## CrAuSe4 [P2/m], spins parallel
PBEsol results
cell volume per atom: 21 Å3/atom

## C7H6N4S [P-1], at 0.5 GPa
r2SCAN+D4 results
cell volume per atom: 10 Å3/atom
experiment: C7H6N4S (P-1) at ambient pressure: volume 11.13 Å³/atom (100 K, diffraction)

## AgZnBi [C2/m], -1.2% biaxial strain in the (010) plane
r²SCAN results
cell volume per atom: 22 Å3/atom

## ordered Cd0.375Zn0.625Te [R3m]
PET-OMAD-S+D3(BJ) (machine-learned potential) results
cell volume per atom: 29 Å3/atom

## Hg3Pb4S3Se4 [R3m]
SevenNet-0 (machine-learned potential) results
cell volume per atom: 27 Å3/atom

## LiFeF6 [R-3]
r²SCAN results
cell volume per atom: 12 Å3/atom

## Y2Pb [P4/nmm]
PBEsol results
cell volume per atom: 29 Å3/atom

## ZrPt2In [P4_2/mmc]
PET-OMAD-S (machine-learned potential) results
cell volume per atom: 18 Å3/atom

## NpP [Pm-3m]
HSE06 results
cell volume per atom: 21 Å3/atom

## ordered Ba0.75Sr0.25CuO2 [Cm], +1% biaxial strain in the (010) plane
PBEsol results
cell volume per atom: 16 Å3/atom

## SbO2IF8 [P2_1/c], at 4 GPa
HSE06+D3(BJ) results
cell volume per atom: 12 Å3/atom
experiment: SbO2IF8 (P21/c) at ambient pressure: volume 14.60 Å³/atom (diffraction)

## Fe3Pb [P6_3/mmc]
PBEsol results
cell volume per atom: 14 Å3/atom

## C8H7BrO2 [P-1], -1% biaxial strain in the (001) plane
rVV10 results
cell volume per atom: 10 Å3/atom
experiment: unstrained C8H7BrO2 (P-1): volume 10.70 Å³/atom (173 K, diffraction)

## Nb2Ag [Cmmm]
PBEsol results
cell volume per atom: 17 Å3/atom

## SrLa2Cu3Ag3 [P-62m], -1.6% uniaxial strain along [11-20]
r²SCAN results
cell volume per atom: 23 Å3/atom

## SrLi2Ni [Cmcm]
SOGGA results
cell volume per atom: 21 Å3/atom

## Ca6Cd2N [Fm-3m], -0.5% biaxial strain in the (111) plane
r²SCAN results
cell volume per atom: 28 Å3/atom

## TaNiPt [C2/m], +2% biaxial strain in the (001) plane
CHGNet 0.3.0 (machine-learned potential) results
cell volume per atom: 15 Å3/atom

## Ba2NiAg3Si2 [P3m1], at 4 GPa
PBEsol results
cell volume per atom: 22 Å3/atom

## In4B2N4AsP [Cm]
PBEsol results
cell volume per atom: 14 Å3/atom

## HgScAlSe2Te2 [C2]
MACE-MPA-0+D3(BJ) (machine-learned potential) results
cell volume per atom: 30 Å3/atom

## C4H10F4GeS2 [P2_1/c], at 4.5 GPa
HSE06+D3(BJ) results
cell volume per atom: 9 Å3/atom
experiment: C4H10F4GeS2 (P21/c) at ambient pressure: volume 10.28 Å³/atom (120 K, diffraction)

## Y2Zr2BiSb [Cmcm]
SevenNet-0 (machine-learned potential) results
cell volume per atom: 26 Å3/atom

## CsCuSe [Cmcm]
PBEsol results
cell volume per atom: 35 Å3/atom